First-principles data

1. Cu4CdMgO6 [Pmm2]: HSE03 (remark: doubtful: a missing or small moment may come from starting with too little spin, or none) DOS near EF (about ±0.4 eV) 0.244 states/eV per atom
2. YGe2TaO8 [I-4m2], on the lattice of ScGe2TaO8: DD-r2SCANH+SOC calculated min. direct gap 6.731 eV
3. CsPN2 [Fd-3m]: PBEsol lowest Γ-point phonon frequency excluding acoustic modes (imaginary reported as negative) 142.7 cm⁻¹, mean electronic dielectric constant ε∞ 5.412, n_avg (long-wavelength limit, mean over directions) 2.326, Δn (ne − no) 0.000
4. PdZrGe [P-6m2]: WC DOS near EF (about ±0.2 eV) 0.429 states/eV per atom, average electron speed at the Fermi level 4.839 10⁵ m/s
5. SnBeGe2P4 [I-4]: MS0 DOS near EF (about ±0.2 eV) 0.469 states/eV per atom
6. In2GaTe3 [P-3m1], +1% biaxial strain in the (0001) plane: vdW-DF2 (remark: doubtful) E_strain 1.133 meV/atom
7. PtMo3Nb4 [Pmmm], +1.5% biaxial strain in the (001) plane: r2SCAN lattice constant a 3.309 Å, lattice parameter b 4.623 Å, length of lattice vector c 8.852 Å, calculated density 10.48 g/cc, average nearest-neighbor distance ⟨dNN⟩ 2.743 Å, shortest Pt–neighbor distance in the first coordination shell 2.803 Å
8. ceria (CeO2) [Fm-3m], -1.5% uniaxial strain along [001]: M05 calculated bandgap 4.4 eV [lab value: unstrained CeO2 (fluorite, Fm-3m): band gap = 3.2 eV (single crystal, UV-visible absorption)]
9. stannite Cu2CdSiTe4 [I-42m]: HSE06 calculated min. direct gap 1.316 eV
10. Cu2Si [Cmcm]: LDA DOS near EF (about ±0.2 eV) 0.191 states/eV per atom, energy relative to the P-62m phase -20.10 meV/atom
11. In3NiPd [P3m1]: PBEsol lowest Γ-point phonon frequency excluding acoustic modes (imaginary reported as negative) 96.94 cm⁻¹, phonon-limited in-plane resistivity ρab at 300 K 7.316 μΩ·cm, ρph(300 K) along c 11.19 μΩ·cm, e-ph coupling constant 0.195, 300 K electron mean free path 18.38 nm
12. Ga3AlNAs3 [Cm]: MACE-MPA-0 (machine-learned potential) lowest Γ-point phonon frequency excluding acoustic modes (imaginary reported as negative) 62.40 cm⁻¹
13. FeTa3 [P4/mmm]: HSE06 (remark: without LO-TO splitting) top zone-centre optical mode 238 cm⁻¹
14. AuRhTi [C2/c]: vdW-DF-C09 DOS near EF (about ±0.2 eV) 0.469 states/eV per atom
15. AlSc4C2Sb [P-6m2]: r2SCAN calculated density 4.104 g/cc, average nearest-neighbor distance ⟨dNN⟩ 2.488 Å, lattice constant a 3.360 Å, length of lattice vector c 14.59 Å, average nearest-neighbor distance at the 12-coordinate Al site 3.237 Å
16. Cs2Au2Zn2TeSe3 [Cm]: PET-MAD-S 1.6 (machine-learned potential) S-wave velocity of the polycrystalline material 1.229 km/s, θD from elastic constants 130.4 K
17. Nb3Ta2C2N3 [P-6m2], on the lattice of Ta2Mo3C2N3: PBEsol+SOC DOS near EF (about ±0.2 eV) 0.399 states/eV per atom
18. D1a Ni4W: OFR2 DOS near EF (about ±0.2 eV) 0.920 states/eV per atom
19. Rh4TiHf3Sb4 [P-43m]: HSE06 (remark: without LO-TO splitting) top zone-centre optical mode 241 cm⁻¹
20. BaSrCu2 [P4/mmm]: rSCAN DOS near EF (about ±0.2 eV) 0.772 states/eV per atom, average electron speed at the Fermi level 4.616 10⁵ m/s
21. TiHf2SiO8 [I-4m2]: PBEsol lowest Γ-point phonon frequency excluding acoustic modes (imaginary reported as negative) 113.6 cm⁻¹, average κL at 300 K 5.321 W/m-K, κ_lat ⊥ c at 300 K 5.182 W/m-K, lattice thermal conductivity in the c direction at 300 K 5.600 W/m-K, mean κ_lat of the monoisotopic crystal at T = 300 K 5.334 W/m-K
22. CuAuLa2 [Pm]: HSE06 ΔEf -0.5 eV atom⁻¹
23. CdBeGe2P4 [I-4]: r2SCAN electron band mass 0.27 m_0
24. AsNbO4 [I41/a]: HSE06 calculated min. direct gap 3.104 eV
25. CuAg2SbSe4 [I-42m]: PET-OMat-S (machine-learned potential) Voigt–Reuss–Hill shear modulus 13.19 GPa, isotropic Young's modulus in the Voigt–Reuss–Hill (VRH) scheme 36.41 GPa, elastic constant C11 60.77 GPa, elastic constant C12 41.62 GPa, elastic constant C13 47.23 GPa, elastic constant C33 62.75 GPa
26. ScBrI2 [C2/m], at 3 GPa: HSE06+D3 calculated min. direct gap 2.070 eV
27. BeZn2STe2 [P63mc], +1.5% biaxial strain in the (11-20) plane: PBEsol calculated bandgap 0.4 eV
28. NiMn2Cr [Fm-3m]: r2SCAN lattice constant a 6.073 Å, calculated density 6.542 g/cc, average nearest-neighbor distance ⟨dNN⟩ 2.629 Å
29. La2Pd2SnAs [P-6m2]: vdW-DF-cx DOS near EF (about ±0.2 eV) 0.495 states/eV per atom
30. α-AuTi, +1.6% uniaxial strain along [001]: r2SCAN+SOC DOS near EF (about ±0.2 eV) 0.501 states/eV per atom, average electron speed at the Fermi level 4.399 10⁵ m/s, E_strain 1.581 meV/atom, uniaxial tensile stress (negative in compression) 1.856 GPa
31. SnSc2PbO6 [R3]: HSE06 atomic volume 13 Å^3/atom
32. H [Pa-3], at 1 GPa: G0W0+BSE binding energy of the lowest zero-momentum exciton 2.867 eV, excitation energy of the lowest-lying bright excitonic state 12.49 eV, real part of the complex refractive index at 589 nm with excitonic effects 1.340 [lab value: H2 (P63/mmc) at ambient pressure: refractive index = 1.13 (at 514 nm, 4.4 K)]